anatase-type ZrO2 in I41/amd | DFT (PBE) | volume: 14.6 Å3/atom; vs experiment: ZrO2 (P21/c): volume = 11.70 Å³/atom (diffraction)
Zn₆WTi in #123 | DFT (PBE) | DOS within ~0.2 eV of EF: 0.350 states/eV per atom
NbWS4 in P-6m2, +1.6% biaxial strain in the (0001) plane | DFT-LDA | DOS within ~0.2 eV of EF: 0.449 states/eV per atom
ZnMg₅S₆ in #12, uniaxial [100] strain of +1% | r2SCAN meta-GGA | electron band mass: 0.42 m0
rock-salt mercury sulfide | DFT (PBEsol) | bulk modulus B: 82 GPa; vs experiment: HgS (cinnabar): bulk modulus = 19.4 GPa (isothermal, powder XRD)
NiPtCo₂Fe₄ in #12, -2% equibiaxial strain in (001) | EAM (force field) | volume: 11.2 Å3/atom
demicheleite-(I) (bismuth sulfoiodide), uniaxial [100] strain of -1.5% | DFT-LDA | E_strain: 0.970 meV atom⁻¹ | σ (uniaxial, tension positive): -0.736 GPa
silica (SiO₂) in #9 | HSE06@PBE | computed band gap: 7.42 eV; vs experiment: SiO2 (amorphous, fused silica): band gap = 9.0 eV (298 K)
InAlB₂Sb₄ in #115 | DFT (PBE) | DOS within ~0.4 eV of EF: 0.137 states/eV per atom
2H-silicon carbide in #186, initial structure: wurtzite | DFT-LDA | computed Eg (direct): 3.922 eV; vs experiment: SiC (3C, F-43m): smallest direct gap = 6.0 eV (298 K)
Mo3WS8 in Imm2, +2% biaxial strain in the (010) plane, other dimensions held | optB88-vdW | computed band gap: 0.62 eV
La₄O₄SSe in #10 | DFT (PBEsol) | computed Eg (direct): 2.773 eV
PbGe₂WO₈ in #35 | DFT (PBEsol) | computed band gap: 0.00 eV
GeSi₂C₃ in #156 | DFT (PBE) | volume: 11.1 Å3/atom
MoSTe in #160, -3% equibiaxial strain in (0001) | PBE+D3(BJ) | lowest ω_opt(Γ) (< 0 if imaginary): 161.7 cm^-1
Y3AlO6 in Cm | DFT (PBE) (remark: doubtful) | hole effective mass (harmonic mean over directions): 2.761 m0
In2PAs in R3m, +2.4% biaxial strain in the (0001) plane | PET-OMAD-S (machine-learned potential) | volume: 27.7 Å3/atom
tungsten disulfide (WS₂), two-dimensional crystal, uniaxial ΔL/L0 = +0.8% along the in-plane direction orthogonal to a shortest lattice vector | GFN1-xTB (tight binding) | lowest ω_opt(Γ) (< 0 if imaginary): 306.0 cm^-1
Sr₃BaSi₄N₈ in #8, -1.5% equibiaxial strain in (001) | CHGNet 0.3.0 (machine-learned potential) | volume: 14.1 Å3/atom
MgZnSi2O6 in C2/c, +0.75% shear strain between [100] and [010] | DFT (PBE) | electron band mass: 0.47 m0
Sn4Pb9Si3 in P3m1 | DFT (PBE) | computed band gap: 0.00 eV
TiBaTe₂H₂ in #25, +2.25% equibiaxial strain in (100) | SevenNet-0 (machine-learned potential) | E_strain: 6.184 meV atom⁻¹ | mean biaxial stress (tension positive): 2.068 GPa
VTiO₄ in #119, -3% equibiaxial strain in (110) | DFT (PBE) | computed band gap: 0.00 eV
chromium tribromide (CrBr₃), two-dimensional crystal, isotropic in-plane strain of +0.5% | HSE06 hybrid DFT | conduction band minimum below the vacuum level: 4.68 eV
Ag5Sb2Ni3O10 in P-1 | PBE+U | maximum site-projected spin moment: 1.780 Bohr magnetons
CrCaSiO₅ in #15 | PBE+U | volume: 11.5 Å3/atom
alpha-molybdenum disilicide in #139 | DFT (PBE) | bulk modulus B: 205 GPa; vs experiment: bulk modulus = 210 GPa
Ta2Nb3P5 in C2/m | SevenNet-l3i5 (machine-learned potential) | bulk modulus B: 145 GPa
MgSrO₂ in #123 | DFT (PBEsol) | formation energy from the elements: -2.43 eV/atom
SnSi₆C₇ in #160 | PET-MAD-S 1.6+D3(BJ) (machine-learned potential) | G_VRH: 154.8 GPa | aggregate Young's modulus Y (VRH): 368.2 GPa | C11: 420.2 GPa | C12: 103.5 GPa | C13: 60.61 GPa | C33: 490.0 GPa
Sn₂TiHfS₈ in #12, [100]–[010] shear strain: +1.5% | r2SCAN meta-GGA | E_strain: 0.516 meV atom⁻¹ | shear stress: 0.484 GPa
delafossite copper aluminum oxide in #166, -1.6% equibiaxial strain in (0001) | rigid-ion Morse (force field) | volume: 9.5 Å3/atom; vs experiment: unstrained CuAlO2 (R-3m): volume = 10.04 Å³/atom (diffraction)